Simulation summary

In experiments on AlN (P63mc), the thermal conductivity is 250 W/(m K) (single crystal, 300 K, grown by sublimation). In experiments on unstrained AlN (phase not stated), the thermal conductivity is 180 W/(m K) (ceramic, sintered with 8% Y2O3, yttrium aluminate second phase). In experiments on unstrained AlN (wurtzite, P63mc), the thermal conductivity is 285 W/(m K) (300 K, highest measured value). When AlN [F$\bar{4}$3m, #216] (-1.5% biaxial strain parallel to (001)) is calculated with PET-OMat-S (machine-learned potential), the direction-averaged lattice contribution to the thermal conductivity at 300 K is 294.7 W/m·K, the phonon thermal conductivity perpendicular to the c-axis at 300 K is 289.8 W/m·K, the κ$_{ph}$ ∥ c at 300 K is 304.6 W/m·K and the average lattice thermal conductivity of the isotopically pure crystal at 300 K is 295.2 W/m·K. We ran PET-OMAD-S (machine-learned potential) on chalcopyrite MgSiAs$_{2}$ and found that its direction-averaged lattice contribution to the thermal conductivity at 300 K is 8.355 W/m·K, its phonon thermal conductivity perpendicular to the c-axis at 300 K is 8.561 W/m·K, its κ$_{ph}$ ∥ c at 300 K is 7.944 W/m·K and its average lattice thermal conductivity of the isotopically pure crystal at 300 K is 8.437 W/m·K. When Mg2STe [P3m1] (at 2 GPa) is calculated with PET-OMAD-S (machine-learned potential), the direction-averaged lattice contribution to the thermal conductivity at 300 K is 5.696 W/m·K, the phonon thermal conductivity perpendicular to the c-axis at 300 K is 6.178 W/m·K, the κ$_{ph}$ ∥ c at 300 K is 4.731 W/m·K and the average lattice thermal conductivity of the isotopically pure crystal at 300 K is 5.813 W/m·K. We ran PET-MAD-S 1.6 (machine-learned potential) on SrZrN$_{2}$ [R$\bar{3}$m, #166] and found that its direction-averaged lattice contribution to the thermal conductivity at 300 K is 6.881 W/m·K, its phonon thermal conductivity perpendicular to the c-axis at 300 K is 7.095 W/m·K, its κ$_{ph}$ ∥ c at 300 K is 6.454 W/m·K and its average lattice thermal conductivity of the isotopically pure crystal at 300 K is 6.941 W/m·K. We ran PET-MAD-S 1.6+D3(BJ) (machine-learned potential) on In$_{2}$Ga$_{3}$P$_{5}$ [I$\bar{4}$m2, #119] and found that its direction-averaged lattice contribution to the thermal conductivity at 300 K is 43.11 W/m·K, its phonon thermal conductivity perpendicular to the c-axis at 300 K is 50.01 W/m·K and its average lattice thermal conductivity of the isotopically pure crystal at 300 K is 44.76 W/m·K. As measured, Cd2ZnSe3 (alloy, P63mc) has a thermal conductivity of 2.449 W/(m K) (295 K, photopyroelectric diffusivity and effusivity). When Cd$_{2}$ZnSe$_{3}$ [I$\bar{4}$m2, #119] is calculated with DFT (r2SCAN), the direction-averaged lattice contribution to the thermal conductivity at 300 K is 5.572 W/m·K, the phonon thermal conductivity perpendicular to the c-axis at 300 K is 6.052 W/m·K and the average lattice thermal conductivity of the isotopically pure crystal at 300 K is 5.701 W/m·K. We ran PET-OMat-S (machine-learned potential) on RuPSe [P2$_{1}$/c, #14] and found that its direction-averaged lattice contribution to the thermal conductivity at 300 K is 24.12 W/m·K and its average lattice thermal conductivity of the isotopically pure crystal at 300 K is 25.99 W/m·K. In the lab, unstrained CaF2 (cubic, Fm-3m) shows a thermal conductivity of 9.71 W/(m K) (single crystal, 309 K). We ran PET-OMat-S (machine-learned potential) on CaF$_{2}$ [Fm$\bar{3}$m, #225] (+2% biaxial strain parallel to (110)) and found that its direction-averaged lattice contribution to the thermal conductivity at 300 K is 4.994 W/m·K and its average lattice thermal conductivity of the isotopically pure crystal at 300 K is 5.005 W/m·K. When 2H delafossite AgAlO$_{2}$ is calculated with DFT (r2SCAN), the direction-averaged lattice contribution to the thermal conductivity at 300 K is 43.74 W/m·K, the phonon thermal conductivity perpendicular to the c-axis at 300 K is 46.91 W/m·K, the κ$_{ph}$ ∥ c at 300 K is 37.39 W/m·K and the average lattice thermal conductivity of the isotopically pure crystal at 300 K is 44.30 W/m·K. We ran PET-MAD-S 1.6+D3(BJ) (machine-learned potential) on CdZn7O8 [P3m1] and found that its direction-averaged lattice contribution to the thermal conductivity at 300 K is 18.05 W/m·K, its phonon thermal conductivity perpendicular to the c-axis at 300 K is 22.59 W/m·K, its κ$_{ph}$ ∥ c at 300 K is 8.970 W/m·K and its average lattice thermal conductivity of the isotopically pure crystal at 300 K is 19.73 W/m·K. We ran PET-MAD-S 1.6 (machine-learned potential) on PbCdSe$_{2}$ [R$\bar{3}$m, #166] (uniaxially strained by -1% along [0001]) and found that its direction-averaged lattice contribution to the thermal conductivity at 300 K is 1.180 W/m·K, its phonon thermal conductivity perpendicular to the c-axis at 300 K is 1.111 W/m·K, its κ$_{ph}$ ∥ c at 300 K is 1.318 W/m·K and its average lattice thermal conductivity of the isotopically pure crystal at 300 K is 1.183 W/m·K. In experiments on Ga0.5In0.5Sb (alloy, F-43m), the thermal conductivity is 0.053 W/(cm K), or 5.3 W/(m K) (polycrystal, 300 K). We ran PET-OMAD-S+D3(BJ) (machine-learned potential) on InGaSb$_{2}$ [P$\bar{4}$m2, #115] (2/2 superlattice) and found that its direction-averaged lattice contribution to the thermal conductivity at 300 K is 6.792 W/m·K, its phonon thermal conductivity perpendicular to the c-axis at 300 K is 7.537 W/m·K, its κ$_{ph}$ ∥ c at 300 K is 5.302 W/m·K and its average lattice thermal conductivity of the isotopically pure crystal at 300 K is 6.837 W/m·K.